Calculated properties

Calculations on WAs2 (P63/mmc) with MACE-MPA-0 (machine-learned potential) yield a Voigt–Reuss–Hill shear modulus of 33.99 GPa, a Young's modulus E in the Hill approximation of 93.05 GPa, a C11 of 173.4 GPa, a C12 of 43.06 GPa, a C13 of 105.9 GPa and a C33 of 300.4 GPa.
Calculations on SnSiGe2 (R3m) (+1.6% (0001) biaxial strain, out-of-plane dimension fixed) with LDA yield a mean nearest-neighbor separation of 2.478 angstrom, a smallest first-neighbour distance of germanium of 2.387 angstrom and a longest Ge bond length in the first coordination shell of 2.641 angstrom.
With PBE, we obtain for TiV2TaO8 (Pm) a ΔE_f of -2.61 eV/atom.
With PBE, we obtain for cubic strontium titanate (Pm-3m) a lowest zone-center optical phonon frequency (negative if imaginary) of -135.0 cm^-1 and an average ε_∞ of 6.355. Experimentally, it has an electronic permittivity of 5.2 (perovskite).
With PBEsol, we obtain for TaPb2AlO6 (Pmm2) (in the ScPb2TaO6 lattice) a mean nearest-neighbor separation of 2.037 angstrom and a mean distance d_avg of the 6 nearest atoms from the Al site of 2.051 angstrom.
With PBEsol, we obtain for AlNO4 (P63mc) an average volume per atom of 14.7 A^3/atom.
With rev-vdW-DF2, we obtain for CrTeO6 (Pmn2_1) a density ρ of 5.023 g/cc, a mean nearest-neighbor separation of 1.788 angstrom, a lattice parameter a of 3.751 angstrom, a b of 12.71 angstrom, a cell parameter along the c axis of 3.821 angstrom and a mean distance d_avg of the 5 nearest atoms from the Cr site of 1.835 angstrom.
Calculations on ReVTa (Imma) with PBEsol yield a ΔE_f of -0.27 eV/atom.
With PET-OMat-S+D3(BJ) (machine-learned potential), we obtain for AlInAsSb (P3m1) ([11-20] axis strained by +1%, remaining dimensions unchanged) an energy difference ΔE with respect to the unstrained lattice of 0.677 meV atom⁻¹ and a uniaxial stress (tension positive) of 0.773 GPa.
With PBE, we obtain for Al2NiCo (P2/m) an average volume per atom of 11.9 A^3/atom.
Calculations on alpha-cesium lead iodide (Pm-3m) with r2SCAN (remark: doubtful: it includes the strain energy of another functional's geometry) yield a ΔE_f of -1.31 eV/atom. Experimentally, CsPbI3 (Pnma) has a formation enthalpy of -538.9 kJ/mol (solution calorimetry in DMSO).
With PBE+U, we obtain for CaVGeO5 (C2/c) a net spin moment of 0.12 μ_B/atom.
With LDA, we obtain for L12 Pt3Sc (Pm-3m) a calculated band gap E_g of 0.00 eV.
With PET-OMAD-S (machine-learned potential), we obtain for WHfN2 (P-6m2) (remark: without LO-TO splitting) an ω_max(Γ) of 587 cm^-1.
With SevenNet-l3i5 (machine-learned potential), we obtain for silicon carbide (Pmm2) an average volume per atom of 11.1 A^3/atom. In experiments on SiC (R3m), the volume is 10.36 Å³/atom (diffraction).
Calculations on AgCr3V4O12 (P1) with PBE+U yield a net spin moment of 0.75 μ_B/atom.